DFT results

## CaCu2Sn2 (C2/m)
DFT-r2SCAN results
volumetric mass density: 6.36 g/cm³
energy relative to competing phases: -12 meV atom⁻¹
cohesion energy: 3.62 eV atom⁻¹
electronic DOS g(EF): 0.34 per eV per atom

## O3-NaO2Ti(0001)
DFT-r2SCAN results
work function Φ: 2.9 eV

## CrO4U (Pbcn)
r2SCAN+U results
volumetric mass density: 8.02 g/cm³
energy relative to competing phases: -31 meV atom⁻¹

## B3Mn2(170) (Cmcm)
DFT-r2SCAN results
work function Φ: 4.8 eV

## MnC6O2N6H8 (C2/m)
r2SCAN+rVV10 results
magnetization M: 0.0 Bohr magnetons per atom

## fcc Hg(100)
DFT-r2SCAN results
work function Φ: 4.6 eV
expt.: Hg (solid): work function 4.49 eV (bulk, stated for liquid or solid)

## orthorhombic LaScO3 (Pnma)
DFT-r2SCAN results
calculated Eg (direct): 4.50 eV
expt.: band gap 6.0 eV (onset of optical conductivity)

## CuO4Ru (Pnc2)
DFT-HSE06 results
calculated Eg (direct): 1.22 eV
volumetric mass density: 6.39 g/cm³
energy relative to competing phases: 191 meV atom⁻¹

## Cu2MgSnTe4 (I-42m)
r2SCAN+rVV10 results
shear modulus G: 19 GPa
E: 51 GPa

## SbSe2 (Cmc21)
r2SCAN+rVV10 results
shear modulus G: 16 GPa
E: 40 GPa

## Sr2MgH6 (P-3m1)
r2SCAN+rVV10 results
shear modulus G: 41 GPa
E: 96 GPa

## BiLi2S3 (P-1)
DFT-HSE06 results
calculated bandgap energy: 2.0 eV